Simulation summary

Q: What does PBE give for a two-dimensional structure of Bi2Te2Se?
A: The directionally averaged hole effective mass (harmonic mean) is 0.515 m_0.

Task: estimate the PBEsol result for MgZnO2 (P3m1) (+3% biaxial strain in the (11-20) plane) (remark: without LO-TO splitting).
Answer: highest Γ-point phonon frequency 515 1/cm

Task: estimate the PBE+U result for Eu2NiGa10 (I4/mmm).
Answer: formation energy per atom -0.40 eV atom⁻¹

As measured, Pr4NiCd (F-43m) has a = 13.902 Å (Guinier powder X-ray diffraction).
Q: What does PBE give for Pr4NiCd (F-43m)?
A: The unit-cell parameter a is 14.05 angstrom.

Q: What does LDA give for TaHfN2 (#123)?
A: The cell volume per atom is 10.7 A^3/atom.

Q: What does MACE-MPA-0 (machine-learned potential) give for CaHfAs2 (#166) (-1% biaxial strain in the (0001) plane)?
A: The cell volume per atom is 22.6 A^3/atom.

Task: estimate the PET-OMat-S (machine-learned potential) result for Ti2NiSi6 (I4/mmm).
Answer: lowest zone-centre optic mode frequency (negative when imaginary) 133.0 1/cm

Task: estimate the PBE result for LaYV2O6 (Pmn21).
Answer: magnetic moment 0.40 μB per atom